First-principles data

We ran DFT-r2SCAN on tetragonal sodium nitride (NaN₃) (I4/mcm, tetragonal) and found that its mean electron mass is 0.98 m_e. We ran DFT-r2SCAN on orthorhombic Zr-Ta-Zn compound ZrTaZn (Imma, orthorhombic) and found that its density is 10.02 g/cm³, its mean distance to the nearest neighbour is 2.782 Å, its lattice constant a is 5.169 Å, its lattice constant b is 5.410 Å, its lattice constant c is 8.003 Å and its mean distance from the Zn site to its 6 nearest neighbours is 2.728 Å. When rhombohedral scandium indium nitride (Sc₆InN₇) (R3̄, rhombohedral) is calculated with DFT (LDA) (remark: doubtful: it includes the strain energy of another functional's geometry), the energy of formation is -2.2 eV/atom. Measurements on CoFe0.5Al0.5 (Pm-3m) find an ordered moment of 2.68 μB (film, 10 nm, for Fe, 300 K, XMCD sum rules). We ran DFT (LDA) on cubic Co-Fe-Al compound Co₂FeAl (Fm3̄m, cubic) and found that its density of states within about 0.2 eV of the Fermi level is 0.468 states/eV per atom, its mean Fermi velocity is 3.999 10⁵ m/s, its spin polarisation near the Fermi level is -4.63 % and its largest spin moment on one atom is 2.549 μB. Measurements on InScCu2 (Fm-3m) find a volume of 16.09 Å³/atom (diffraction). We ran DFT-PBEsol on orthorhombic In-Sc-Cu compound InScCu₂ (Immm, orthorhombic) and found that its volume is 16 Å³/atom. We ran r²SCAN+D4 on monoclinic gold bismuth oxide (AuBiO₂) (C2/m, monoclinic) and found that its volume is 18 Å³/atom. We ran CHGNet 0.3.0 (machine-learned potential) on ZrNi2P2 (I4/mmm) (+1% biaxial strain in the (100) plane) and found that its volume is 13 Å³/atom. We ran HISS on tetragonal scandium zirconium nitride (ScZrN₂) (P4/mmm, tetragonal) (-1% axial strain in the [110] direction) (remark: without LO-TO splitting) and found that its top optical phonon is 563 cm-1. We ran RS-DDH on orthorhombic Zn₆SeSTe₄ (I222, orthorhombic) (under biaxial strain of -0.8% in the (010) plane) and found that its calculated band gap is 1.0 eV. We ran DFT-HSE06 on Ca3Zn (Pm-3m) (remark: without LO-TO splitting) and found that its top optical phonon is 213 cm-1. When cubic Zr-V-Cr compound ZrVCr₄ (F4̄3m, cubic) is calculated with DFT-r2SCAN, the density is 7.090 g/cm³, the mean distance to the nearest neighbour is 2.573 Å, the lattice constant a is 6.897 Å, the mean distance from Zr to its 16 nearest neighbours is 2.892 Å and the mean distance from V to its 16 nearest neighbours is 2.890 Å. When In2AlBSb4 (Amm2) is calculated with mBEEF, the density of states within about 0.2 eV of the Fermi level is 0.041 states/eV per atom.